formula, symmetry, case, method, remark, result, expt.
orthorhombic Ge3La2Pd2Si, Amm2, -, DFT (r2SCAN), -, volumetric mass density 7.351 g/cm3; average nearest-neighbor distance 2.676 Å; cell parameter a 4.348 Å; cell parameter along the b axis 4.411 Å; unit cell dimension c 17.35 Å; average bond length from Ge to its 3 closest atoms 2.522 Å, -
trigonal Ag4Ge2Sc3, P31m, "neutral nitrogen interstitial, 27 atoms/cell", hybrid DFT (HSE06), -, DOS near EF (about ±0.4 eV) 0.344 states/eV per atom, -
monoclinic CoRuSi2, P2_1, "(100) surface, 9.1 Å slab", DFT (PBEsol), -, DOS near EF (about ±0.2 eV) 0.484 states/eV per atom; largest on-site spin moment 0.000 Bohr magnetons, -
trigonal Hf2S5Se3Sn2, P3m1, "arsenic on the sulfur site (site 4 of 5), 1 out of 15", rVV10, "doubtful: the moment doesn't fit the electron count, so bands are partly filled on this k-mesh", net spin magnetization integrated over the cell 0.745 Bohr magnetons; largest on-site spin moment 0.126 Bohr magnetons, -
Ti4C3O, Pm-3m, -, DFT (PBEsol), -, bulk modulus 267 GPa, -
monoclinic Ca2Sr5, C2/c, "(001) surface, 10.6 Å slab", DFT (PBEsol), -, γ_surf 0.50 J/m², -
orthorhombic Ag2GeTe3, Cmc2_1, -, r²SCAN+D3(BJ)-ATM, -, reciprocal of the direction-averaged inverse hole effective mass 0.260 mₑ, -
orthorhombic AgGa4Ir3Sr2, C222, "silicon on the gallium site (site 3 of 3), 1 out of 12", DFT (PBEsol), -, cell parameter a 6.088 Å; cell parameter along the b axis 6.093 Å; unit cell dimension c 10.27 Å; ⟨d⟩ from the doped site to its 5 NNs 2.442 Å; relative change in mean atomic volume -0.544 %, -
hexagonal InO3Y, P6_3cm, "copper on the indium site, 1 out of 6", DFT (r2SCAN), doubtful, calculated width of the largest electronic gap close to EF 1.494 eV, "undoped InO3Y (P63cm): band gap = 3.8 eV (powder, diffuse reflectance edge)"
InGaB2As4, P1, "(010) surface, 5.5 Å film", DFT (r2SCAN), -, valence band maximum below the vacuum level 5.30 eV, -
rhombohedral Mo2Nb2O11, R-3m, "2D sheet, layer number N = 1", DFT (PBEsol), -, average electron effective mass 0.55 mₑ, -
rhombohedral BaNiPdZn, R3m, "(11-20) surface, 8.6 Å slab", N12, doubtful: it includes the strain energy of another functional's geometry, γ_surf 0.90 J/m², -
tetragonal AlGa2In2Sb5, I-4m2, "(100) surface, 8.9 Å slab", DFT (PBEsol), -, γ_surf 0.50 J/m², -
orthorhombic CoMo2NiRh4, Ima2, -, DFT (PBEsol), -, net spin moment 0.07 μB per atom, -
rhombohedral Ag3AuIn, R3m, "(11-20) surface, 5.9 Å slab", DFT (PBEsol), -, E_vac − EF 4.34 eV, -
monoclinic AgBS2, P2_1, "(100) surface, 13.0 Å slab", HISS, -, valence band maximum below the vacuum level 6.76 eV, -
cubic NbO, Pm-3m, -, PBEsol+DMFT, -, largest persistent d-electron local moment in the paramagnet 0.113 Bohr magnetons; max. d-shell μ_inst 1.579 Bohr magnetons, -
cubic AlFe4Hf, F-43m, "neutral hafnium on the aluminum site, 24-atom supercell, referenced to the pure elements", DFT (PBEsol), -, defect formation enthalpy ΔHf -0.05 eV, -
monoclinic HfNbS8Sn2, Pm, -, r²SCAN+D3(BJ), -, formation energy -1.03 eV per atom, -
orthorhombic CGe5Si2, Cmm2, "arsenic on the carbon site, 1 out of 4", HISS, -, DOS near EF (about ±0.4 eV) 0.140 states/eV per atom, -
orthorhombic MnN3Sr3, Cmcm, "zinc on the manganese site, 1 out of 4", AM05, "doubtful: the moment doesn't fit the electron count, so bands are partly filled on this k-mesh", net spin magnetization integrated over the cell 2.744 Bohr magnetons; largest on-site spin moment 1.484 Bohr magnetons, -
CuIn2PSe2, I-4m2, "(100) surface, 10.3 Å film", HSE12, doubtful, calculated band-gap energy 0.79 eV, -
In5Cl3I2, C2/m, "(100) surface, 19.0 Å film", DFT (PBEsol), -, electron affinity (EA) 3.67 eV, -
tetragonal Br5In2K3, I4/mmm, "neutral indium on the potassium site (site 1 of 2), 30-atom supercell, referenced to the pure elements", DFT (PBEsol), -, defect formation enthalpy ΔHf 2.40 eV, -
ZnWO4, P2/c, "As substituting for O (2-fold site), 1 in 16", WC, -, calculated ε(lowest unoccupied) − ε(highest occupied) 0.594 eV, -
InSb3SeTe5, R3m, -, rVV10, -, DOS near EF (about ±0.4 eV) 0.223 states/eV per atom, -
Mg5RhCu, C2/m, -, PET-OMAD-S (machine-learned potential), -, V/N 18.7 A^3/atom, -
rhombohedral Co6Ti7, R-3m, "(10-11) surface, 12.5 Å slab", DFT (PBEsol), -, γ_surf 2.79 J/m², -
tetragonal Pd4RuTi3, P4/mmm, "(110) surface, 11.2 Å slab", BEEF-vdW, -, DOS near EF (about ±0.2 eV) 0.753 states/eV per atom, -
KCeS2, R-3m, -, DFT (r2SCAN), -, largest on-site spin moment 0.980 Bohr magnetons, "ordered moment = 0.32 μB (delafossite, rhombohedral, for Ce, 0.072 K, neutron powder diffraction)"
orthorhombic C4CrTaZr2, Cmmm, "neutral carbon monovacancy (next to 1 Cr, 1 Ta and 4 Zr), 32 atoms/cell", HISS, -, DOS near EF (about ±0.4 eV) 0.106 states/eV per atom; spin polarisation in the vicinity of the Fermi level -24.79 %; net spin magnetization integrated over the cell 10.61 Bohr magnetons; largest on-site spin moment 2.786 Bohr magnetons, -
orthorhombic In2Ti, Cmmm, -, DFT (PBEsol), -, θD^el 298.5 K, -